Calculated properties

Crystal; Space group; System; Functional; Volume [Å³/atom]; measured
SnZn4Se5; I-4m2; -; PET-MAD-S 1.6 (machine-learned potential); 25.2; -
GaAl3P2As2; Pmm2; -; SCAN+rVV10; 21.4; -
InB₃AsBi₃; Amm2, No. 38; -; GGA-PBEsol; 22.4; -
Cu2Hg2Sc2TeS5; P1; -; PET-OMAD-S (machine-learned potential); 23.0; -
Mg₂CdZnO₄; P4̄m2, No. 115; biaxially strained by +2% in the (001) plane; r²SCAN; 12.9; -
fluorite-type AuIn₂; -; under uniaxial strain of +1.6% in the [111] direction; r²SCAN; 23.8; unstrained AuIn2 (Fm-3m): volume 22.91 Å³/atom (diffraction)
MgCdZnTe3; Imm2; -; GGA-PBEsol; 31.7; -
ScIn₂AlN₄; R3̄m, No. 166; under 4 GPa; r²SCAN; 11.1; -